Calculated properties

1. LiCa2NS (space group P4/mmm): WC calculated Eg (direct) 0.924 eV
2. In3Ga2P2Sb3 (space group C2): r2SCAN+D3(BJ) calculated Eg (direct) 0.616 eV
3. AgZnScSe3 (space group Cm): DFT (PBEsol) volume per atom 25.2 Å^3/atom
4. ScRuIn (space group I4mm): DFT (PBEsol) a-axis length 3.341 Å, c 9.488 Å, calculated density 8.181 g/cm3, average nearest-neighbor distance 2.756 Å, average bond length from Ru to its 14 closest atoms 3.010 Å
5. wurtzite BP (space group P63mc), uniaxial [11-20] strain of +1.6%: CAM-B3LYP calculated Eg (direct) 6.453 eV, E_strain 3.702 meV atom⁻¹, stress along the uniaxial loading direction (positive for tension) 6.618 GPa; vs experimental value: BP (F-43m): smallest direct gap = 4.25 eV (film, photo- and electroreflectance)
6. SrZnAs (space group C2/m), constrained to the SrZnP lattice: HSE06 hybrid DFT average nearest-neighbor distance 2.708 Å, As-site bond length averaged over the 3 nearest neighbours 2.606 Å
7. Pt3Pd2Cu (space group P-3m1): HSE06 hybrid DFT volume per atom 14.6 Å^3/atom
8. ZnAl2SeTe3 (space group P1), -2.25% strain along [001], no Poisson relaxation: r2SCAN meta-GGA softest optical mode frequency at q = 0 (negative if unstable) 65.95 cm-1, relative permittivity εr (electronic contribution, averaged over directions) 6.988, direction-averaged n(0) 2.643